Q: What does DFT (PBEsol) give for monoclinic Ag3Cu5O4 [#6]?
A: The lattice parameter a is 4.502 Å, the lattice parameter b is 6.373 Å, the lattice constant c is 6.012 Å and the ∠(a, c) of the conventional cell is 96.56 degrees.

Task: estimate the DFT (PBEsol) result for orthorhombic ZrTiSi4 [#38].
Answer: lattice parameter a 3.605 Å, lattice parameter b 3.592 Å, lattice constant c 14.02 Å, calculated density 4.600 g/cm³, average nearest-neighbor distance 2.526 Å and minimum nearest-neighbour distance 2.400 Å

Task: estimate the DFT (PBEsol) result for a (111) film of Fe (about 10 Å thick) (remark: doubtful).
Answer: lattice parameter a 2.406 Å, average nearest-neighbor distance 2.395 Å and vertical height h between the lowest and highest atoms 7.855 Å

Task: estimate the DFT (PBEsol) result for hcp Co [#194].
Answer: lattice parameter a 2.455 Å and lattice constant c 3.960 Å
When it is measured, a = 2.51 Å (hcp, 298 K).

Q: What does DFT (PBE) give for trigonal HfSiC2 [#156]?
A: The lattice parameter a is 3.319 Å and the lattice constant c is 11.12 Å.

Q: What does DFT (PBEsol) give for Zr substituting for Ta in ferroelectric LiTaO3 [R3c] (1 in 8)?
A: The lattice parameter a is 5.163 Å, the lattice constant c is 13.86 Å, the average nearest-neighbor distance at the 6-coordinate dopant site is 2.077 Å and the relative change in volume per atom is 1.323 %.

Task: estimate the DFT (PBE) result for orthorhombic Pt2GeSi [#26].
Answer: lattice parameter a 3.690 Å, lattice parameter b 6.102 Å, lattice constant c 5.741 Å, calculated density 12.61 g/cm³, average nearest-neighbor distance 2.449 Å and minimum nearest-neighbour distance 2.404 Å

Task: estimate the DFT (PBEsol) result for substitutional N on the O site (N_O) in rhombohedral LiInO2 [#166] (1 in 14).
Answer: lattice parameter a 3.195 Å, lattice constant c 14.85 Å, average nearest-neighbor distance at the 6-coordinate dopant site 2.278 Å and relative change in volume per atom 0.585 %

Task: estimate the DFT-LDA result for rhombohedral GeLuScTiO6 [#146].
Answer: lattice parameter a 5.237 Å and lattice constant c 15.01 Å

Q: What does DFT (PBE) give for monoclinic In2CTe [#8]?
A: The lattice parameter a is 6.927 Å, the lattice parameter b is 3.999 Å, the lattice constant c is 7.699 Å, the calculated density is 6.027 g/cm³, the average nearest-neighbor distance is 2.388 Å and the mean separation ⟨d⟩ between tellurium and its 4 closest neighbors is 2.912 Å.

Task: estimate the DFT (PBEsol) result for tetragonal MgPbF4 [#123].
Answer: lattice parameter a 3.752 Å, lattice constant c 5.703 Å, calculated density 6.362 g/cm³, average nearest-neighbor distance 2.278 Å and mean separation ⟨d⟩ between lead and its 8 closest neighbors 2.488 Å

Task: estimate the rev-vdW-DF2 result for substitutional As on the Te site (As_Te) (site 2 of 3) in trigonal Mo2STe3 [#156] (1 in 12).
Answer: lattice parameter a 3.423 Å, lattice constant c 13.48 Å, average nearest-neighbor distance at the 3-coordinate dopant site 2.541 Å and relative change in volume per atom -1.851 %

Task: estimate the DFT (PBEsol) result for monoclinic Sc2S3 [#12].
Answer: lattice parameter a 6.318 Å, lattice parameter b 10.93 Å and lattice constant c 6.293 Å

Q: What does DFT (r2SCAN) give for cubic SrRh2 [#227]?
A: The lattice parameter a is 7.703 Å.
When SrRh2 (Fd-3m) is measured, a = 7.707 Å (cubic Laves phase C15 (MgCu2 type), 300 K, powder XRD).

Q: What does DFT (PBEsol) give for Al substituting for Ga in Ga [Cmce] (1 in 32) (remark: doubtful: the k-mesh, or the interpolation on it, may be too coarse)?
A: The lattice parameter a is 4.447 Å, the lattice parameter b is 7.661 Å and the lattice constant c is 4.561 Å.

Q: What does DFT (r2SCAN) give for orthorhombic Pd4Au3Ag2In3 [#44]?
A: The lattice parameter a is 4.158 Å, the lattice parameter b is 12.34 Å and the lattice constant c is 8.040 Å.